Calculated properties

According to SevenNet-l3i5 (machine-learned potential), LiBi (R-3m) has a volume of 25 Å³/atom.
According to rVV10, monoclinic C10H10Br4N2Zn (P2_1/c) (in the C10H10Cl4N2Zn lattice) has a theoretical band gap of 1.7 eV.
At the PET-OMat-S (machine-learned potential) level, rhombohedral ordered Sn0.5Ge0.5S0.25Se0.25Te0.5 (R3m) shows an elastic constant C44 of 19.65 GPa, a Poisson's ratio (Hill average) of 0.268, a longitudinal speed of sound in a polycrystal of 2.971 km/s, a transverse speed of sound in a polycrystal of 1.672 km/s and an elastic Debye temperature of 183.2 K.
According to WC, hexagonal N4NbRuTi2 (P-6m2) has a density of states within about 0.2 eV of the Fermi level of 0.491 states/eV per atom.
At the HSE06 hybrid DFT level, orthorhombic Al5Cd (Pmma) shows a theoretical band gap of 0.0 eV.
At the DFT (PBEsol) level, monoclinic NpSi2 (C2/c) shows a volume of 18 Å³/atom.
At the TM level, tetragonal La3RhTe2 (I4/mmm) shows a formation energy of -1.2 eV/atom.
According to CHGNet 0.3.0 (machine-learned potential), monoclinic EuI3O9 (P2_1/c) has a shear modulus (Hill average) of 7.81 GPa, a Young's modulus (Hill average) of 21.26 GPa, a Poisson's ratio (Hill average) of 0.361, a longitudinal speed of sound in a polycrystal of 2.597 km/s, a transverse speed of sound in a polycrystal of 1.212 km/s and an elastic Debye temperature of 160.4 K.
According to optB88-vdW, Ge3S4Te2 (P-3m1) has a density of states within about 0.2 eV of the Fermi level of 0.515 states/eV per atom.
According to LAK, tetragonal O2SbY2 (I4/mmm) has a theoretical band gap of 0.0 eV.
According to HSE06 hybrid DFT, monoclinic Ag2GaGeO6Y (C2) (under 3 GPa pressure) has an electron effective mass of 0.46 m_e.
According to HSE06 hybrid DFT, cubic BiO6Pb2Sc (Fm-3m) has a formation energy of -1.6 eV/atom.
At the HSE06 hybrid DFT level, La2Te2HF (P-6m2) shows a theoretical band gap of 2.2 eV.
At the HSE06+D3 level, monoclinic C4H2N4S4 (C2/c) (under 3 GPa pressure) shows a volume of 13 Å³/atom. Experiment gives C4H2N4S4 (C2/c) at ambient pressure a volume of 15.05 Å³/atom (291 K, diffraction).
According to DFT (PBEsol), monoclinic RuSi (P2_1/c) has a density of states within about 0.2 eV of the Fermi level of 0.537 states/eV per atom.
According to PET-OMat-S (machine-learned potential), tetragonal Mo4N4Nb (I4/m) has a volume of 11 Å³/atom.
At the PET-OMat-S (machine-learned potential) level, CsRbRhCl4Br2 (I-4m2) (remark: without LO-TO splitting) shows a highest zone-center phonon of 298 cm-1.
At the r2SCAN meta-GGA level, orthorhombic Au3Fe2Ir2Pt (Pmmm) (-1.6% biaxial strain parallel to (010)) shows a magnetic moment of 1.1 μB/atom.
At the PBEsol+D3(BJ) level, tetragonal Hg2S4Si (I-42m) shows a theoretical band gap of 1.3 eV.
At the DFT (PBEsol) level, Zr2S (P63/mmc) (at 10 GPa) shows a density of states within about 0.2 eV of the Fermi level of 0.453 states/eV per atom.
According to DFT-LDA, orthorhombic ordered Ga0.625Al0.375As0.125Sb0.875 (Pmm2) has a volume of 28 Å³/atom.
At the r2SCAN+D3(BJ) level, rhombohedral HfPtSe6Sn (R3) (under 1 GPa pressure) shows a theoretical smallest direct gap of 1.310 eV.
According to DFT (PBEsol), Sc2LiCu2 (I4/mmm) has a formation energy of -0.1 eV/atom.
At the DFT (PBEsol) level, Ni5GaP (P4/mmm) shows a bulk modulus of 212 GPa.
At the r2SCAN+D3(BJ) level, face-centered cubic Ar (under 1.5 GPa pressure) shows a volume of 30 Å³/atom.
At the LC-ωPBE level, Ba2GeSe4 (P21/m) shows a theoretical band gap of 7.2 eV.
At the RPA@PBEsol level, MoNi5 (P-62m) (remark: doubtful: it includes the strain energy of another functional's geometry) shows a formation energy of 0.0 eV/atom.
At the r2SCAN meta-GGA level, rhombohedral Sb2Sn2Sr (R-3m) shows a lattice constant a of 4.502 Å, a lattice constant c of 28.03 Å, a density of 5.757 g/cm³ and a mean distance to the nearest neighbour of 3.054 Å.
At the SevenNet-l3i5 (machine-learned potential) level, triclinic InS4Sb (P-1) shows a lowest optical phonon at the zone centre (negative if imaginary) of 28.24 cm⁻¹.
At the HSE06 hybrid DFT level, orthorhombic FHZn (Pmn2_1) (in the MgHF lattice) shows a theoretical smallest direct gap of 4.435 eV and a median energy of the optical transitions of 8.008 eV.
According to PET-OMAD-S (machine-learned potential), tetragonal BeCu2GeSe4 (I-42m) has an elastic constant C44 of 47.31 GPa, a Poisson's ratio (Hill average) of 0.294, a longitudinal speed of sound in a polycrystal of 4.593 km/s, a transverse speed of sound in a polycrystal of 2.480 km/s and an elastic Debye temperature of 303.9 K.
At the DFT (PBEsol) level, tetragonal CoLaPtSi2 (P4/nmm) shows a bulk modulus of 148 GPa.